Computed values

LaEuPd<sub>6</sub> (#123) was studied in the Hubbard-I limit (on PBEsol, with multiplets scaled to measurement), where its valency of the f-element ion within the Hubbard-I approximation equals 3 and its Hubbard-I charge-transfer energy Δ<sub>CT</sub> (filled bands → f shell) equals 0.8 eV.